{"compound": "YLuCd2P2O2", "space_group": "P2/m", "method": "DFT-r2SCAN", "onset energy of strong light absorption (abs. coeff. 10/μm) [eV]": 2.882, "reflectance R at λ = 589 nm [%]": 28.16, "RI at 589 nm": 3.261, "optical extinction coefficient at a wavelength of 589 nm": 0.034, "RI at 193 nm": 1.367, "optical extinction coefficient at a wavelength of 193 nm": 2.007}
{"compound": "PtPdHgIn", "space_group": "Pmmm", "method": "DFT-PBEsol", "V/N [Å^3/atom]": 17.2}
{"compound": "Sr3Ag2Zn2As4", "space_group": "P-3m1", "method": "PET-MAD-S 1.6 (machine-learned potential)", "remark": "without LO-TO splitting", "highest Γ-point phonon frequency [1/cm]": 204}
{"compound": "SnBrI", "space_group": "Pnma", "system": "+0.5% equibiaxial strain in (001)", "method": "r²SCAN+rVV10", "m_h* (harmonic average over directions) [m_e]": 0.586, "strain energy [meV atom⁻¹]": 0.145, "mean in-plane stress σ_∥ (positive = tensile) [GPa]": 0.135}
{"compound": "cubic CdSe", "space_group": "F-43m", "observed": "CdSe (F-43m): electron mass = 0.119 m_e (film, doped, 10.5 nm, 4.2 K, cyclotron resonance)", "method": "mBEEF", "CBM effective mass [m_e]": 0.11}
{"compound": "In2Te", "space_group": "Cmcm", "system": "at 4 gigapascals", "method": "DFT-PBEsol", "V/N [Å^3/atom]": 26.7}
{"compound": "MoSn2Se3Te3", "space_group": "P3m1", "method": "r²SCAN+rVV10", "V/N [Å^3/atom]": 27.1}
{"compound": "CaMnCl5", "space_group": "C2/c", "method": "DFT-PBEsol", "ΔE_f [eV per atom]": -1.55}
{"compound": "SnO2", "space_group": "P2_1/c", "observed": "SnO2 (P42/mnm): density = 7 g/cm³ (288 to 298 K)", "method": "DFT-PBEsol", "mass density [g/cc]": 5.996, "mean nearest-neighbour (NN) spacing [Å]": 1.987, "a-axis length [Å]": 7.932, "unit cell dimension b [Å]": 8.052, "c [Å]": 10.48, "angle between the a and c axes of the conventional cell [degrees]": 93.65}
{"compound": "Be3HgS4", "space_group": "P-43m", "method": "PBEsol+D3(BJ)", "remark": "without LO-TO splitting", "highest Γ-point phonon frequency [1/cm]": 573}
{"compound": "MnFeSe2", "space_group": "P-4m2", "system": "[001] axis strained uniaxially by -1.5%", "method": "r²SCAN+D3(BJ)", "strain averaged over the two transverse directions [%]": 0.156}
{"compound": "MgVRh4Ga2", "space_group": "P4/mmm", "method": "MACE-MPA-0 (machine-learned potential)", "C44 [GPa]": 91.95, "isotropic Poisson ratio (VRH)": 0.336, "longitudinal wave speed c_L in a polycrystal [km s⁻¹]": 5.225, "polycrystalline transverse sound velocity [km s⁻¹]": 2.597, "Debye temperature from elastic wave velocities [K]": 358.8}
{"compound": "CdPd2Ag", "space_group": "Fm-3m", "method": "LDA (VWN)", "density of states within about 0.2 eV of the Fermi energy [states/eV per atom]": 0.260, "avg. Fermi velocity v_F [10⁵ m/s]": 8.113}
{"compound": "CdSiF6", "space_group": "R-3", "method": "PET-MAD-S 1.6 (machine-learned potential)", "lowest zone-center optical phonon frequency (negative if imaginary) [1/cm]": 118.0}
{"compound": "Ti4CrN4", "space_group": "I4/m", "method": "DFT-HSE06", "density of states within about 0.2 eV of the Fermi energy [states/eV per atom]": 0.352, "spin polarization near the Fermi level [%]": -9.18, "maximum atom-resolved spin moment [μB]": 2.700}
{"compound": "MgMnRh2", "space_group": "R-3m", "method": "MS-B86bl", "net magnetization [μ_B/atom]": 0.00}
{"compound": "RbVBr3", "space_group": "P6_3/mmc", "method": "PBEsol0", "calculated energy gap [eV]": 3.87}
{"compound": "Pd2Si3", "space_group": "P-4c2", "method": "DFT-PBEsol", "ΔE_f [eV per atom]": -0.25}
{"compound": "Ba2PtNiSb2", "space_group": "P-6m2", "method": "DFT-r2SCAN", "density of states within about 0.2 eV of the Fermi energy [states/eV per atom]": 0.762, "spin polarization near the Fermi level [%]": -35.44, "arithmetic mean of the Voigt and Reuss shear moduli [GPa]": 25.63, "isotropic Young's modulus in the Voigt–Reuss–Hill (VRH) scheme [GPa]": 67.16, "C11 [GPa]": 109.0, "C12 [GPa]": 63.95}
{"compound": "Co6BPb2", "space_group": "P-62m", "method": "PET-OMat-S (machine-learned potential)", "ΔE_f [eV per atom]": 0.31}
{"compound": "Ti6Nb3FeRu2", "space_group": "Cmmm", "system": "-3% uniaxial strain along [100]", "method": "DFT-r2SCAN", "density of states within about 0.4 eV of the Fermi energy [states/eV per atom]": 0.784, "strain energy [meV atom⁻¹]": 3.881, "stress along the uniaxial loading direction (positive for tension) [GPa]": -2.877}
{"compound": "Sc2Ni9Ga", "space_group": "P4/mmm", "system": "+2.4% biaxial strain in the (001) plane, other dimensions held", "method": "DFT-HSE06", "remark": "doubtful: the cell isn't fully relaxed", "net magnetization [μ_B/atom]": 0.28}
{"compound": "CaLiSeF", "space_group": "P4/nmm", "method": "PET-MAD-S 1.6 (machine-learned potential)", "bulk modulus K [GPa]": 51}
{"compound": "LaCe2In2", "space_group": "Imm2", "method": "PET-OMat-S (machine-learned potential)", "V/N [Å^3/atom]": 30.4}